| formula | space group | case | method | calculated smallest direct gap [eV] | expt. |
|---|---|---|---|---|---|
| LaLuAl2O6 | I-42m | at 3 GPa | PBE+D3(BJ) | 3.867 | - |
| CaF₂ | Fm3̄m, no. 225 | +1% [001] uniaxial strain | GW (G0W0 from PBE) | 10.93 | unstrained CaF2 (Fm-3m): smallest direct gap = 12.1 eV (far-UV reflectance) |
| BaCClNS | P2₁/m, no. 11 | - | PBEsol | 4.114 | - |
| SiS2-type BeBr₂ | - | - | PBEsol+D3(BJ)+SOC | 5.141 | - |
| HfO₈SiTi₂ | Pm, no. 6 | +3% [010] uniaxial strain | PBE | 1.817 | - |
| Janus SSeSn | - | biaxially strained by -2.4% in the (0001) plane | GW (G0W0 from PBE) | 2.036 | - |
| Ba2ZrTiO6 | P4/mmm | +2% uniaxial strain along [001] | PBEsol | 2.263 | - |
| beta-K2SO4-type Ba₂O₄Si | - | - | PBE | 4.922 | - |